DFT results

According to HISS+SOC, barium strontium copper oxide (BaSrCu3O5) (space group Amm2) has a volume of 13.9 Å³/atom.
According to DFT-PBEsol, Mg2Y2Au2AgZn (space group P-4m2) has a volume of 19.9 Å³/atom.
At the DFT (LDA) level, SrH4O2Cl2 (space group C2/m) shows a volume of 15.2 Å³/atom. Measurements on SrH4O2Cl2 (C2/c) find a volume of 13.43 Å³/atom (300 K, diffraction).
According to rigid-ion Morse (force field), rutile germania (-1% biaxial strain parallel to (110)) has a volume of 9.3 Å³/atom. Experiment gives unstrained GeO2 (P42/mnm) a volume of 9.26 Å³/atom (diffraction).
At the vdW-DF-cx level, VSi4C5 (space group P3m1) shows a volume of 10.6 Å³/atom.
According to DFT-r2SCAN, TaNi2 intermetallic (space group I4/mmm) has a volume of 12.9 Å³/atom. Measurements on TaNi2 (I4/mmm) find a volume of 13.11 Å³/atom (diffraction).
At the PET-MAD-S 1.6 (machine-learned potential) level, ordered Ir3Si0.5Ge0.5 (space group I-42m) (+0.75% uniaxial deformation along [001]) shows a volume of 14.0 Å³/atom.
At the DFT-HSE06 level, V6Pd2CuAu intermetallic (space group Amm2) (-3% uniaxial deformation along [001]) shows a volume of 13.6 Å³/atom.
According to DFT-PBEsol, ordered Hg0.5Zn0.5S (space group Pmc21) has a volume of 22.0 Å³/atom.
According to DFT-HSE06, Cu2TlAlSeS3 (space group P1) has a volume of 21.2 Å³/atom.
According to DFT-HSE06, aluminum scandium indium nitride (AlSc2In3N6) (space group P3m1) has a volume of 11.4 Å³/atom.
At the rev-vdW-DF2 level, strontium magnesium zinc nitride (Sr2MgZnN) (space group P4/mmm) shows a volume of 23.8 Å³/atom.
At the PET-MAD-S 1.6 (machine-learned potential) level, mercury lead fluoride (HgPbF6) (space group R-3) shows a volume of 16.1 Å³/atom.
According to rVV10, GaGeSe (space group R-3m) has a volume of 25.4 Å³/atom.
According to BLYP, Mg2LiAg (space group Fm-3m) has a volume of 19.0 Å³/atom.
According to DFT-r2SCAN, Ti2Co2Al intermetallic (space group Immm) has a volume of 13.6 Å³/atom.
According to vdW-DF3-opt2, TiTaMo2 intermetallic (space group F-43m) has a volume of 16.1 Å³/atom.
According to DFT-HSE06, Ti3MoAl2 (space group P-3m1) has a volume of 15.8 Å³/atom.
According to r2SCAN+D4, La6P2Se3S (space group C2) has a volume of 27.5 Å³/atom.
According to DFT-r2SCAN, In5Ga2Sb3As4 (space group R3m) has a volume of 29.6 Å³/atom.
At the MACE-MPA-0 (machine-learned potential) level, Ca2CuNiIn4 intermetallic (space group Amm2) shows a volume of 22.2 Å³/atom.
At the MACE-MPA-0 (machine-learned potential) level, EuLaPt2Zn2 intermetallic (space group P-3m1) shows a volume of 22.7 Å³/atom.
According to DFT-HSE06, Fe2CoIr6 (space group P-31m) (+4.5% biaxial strain in the (0001) plane) (remark: doubtful: the cell isn't fully relaxed) has a volume of 14.4 Å³/atom.
According to HSEsol+SOC, ZrAuZn2 intermetallic (space group Fm-3m) has a volume of 16.1 Å³/atom.